Simulation summary

r2SCAN+rVV10 gives Br$_2$InSe$_2$Y (space group Pmm2) a cell volume per atom of 29.3 Å³ per atom.
r2SCAN+U gives Cs$_2$F$_6$MgMn (space group P6$_3$mc) a cell volume per atom of 16.5 Å³ per atom.
HSE06 gives Au$_3$Se$_2$Tl (space group P$\bar{3}$m1) a cell volume per atom of 29.3 Å³ per atom.
PBE predicts that CGaTa$_2$ MAX phase (space group P6$_3$/mmc) has a cell volume per atom of 14.4 Å³ per atom.
r2SCAN gives Sc4Co7Ge6 (space group Im-3m) a cell volume per atom of 14.0 Å³ per atom.
r2SCAN gives CoFe$_4$Ir$_3$ (space group P4/mmm) a cell volume per atom of 13.0 Å³ per atom.
r2SCAN predicts that MnSi$_4$V (space group P4/mmm) (no spin) has a cell volume per atom of 11.9 Å³ per atom.
Experiment gives BaBe2O7Si2 (Pmn21) a volume of 11.16 Å³/atom (293 K, diffraction). r2SCAN predicts that BaBe$_2$O$_7$Si$_2$ (space group Pmn2$_1$) has a cell volume per atom of 11.2 Å³ per atom.
PBE predicts that LiPdRhF6 (space group P-31c) has a cell volume per atom of 12.4 Å³ per atom.
r2SCAN predicts that Ga$_3$La$_2$Si (space group P6/mmm) has a cell volume per atom of 23.1 Å³ per atom.
r2SCAN+U gives CsF$_{12}$Ni$_3$ (space group P$\bar{1}$) a cell volume per atom of 13.8 Å³ per atom.
r2SCAN+rVV10 gives Br$_2$Pt$_3$Se$_2$ (space group Immm) a cell volume per atom of 23.5 Å³ per atom.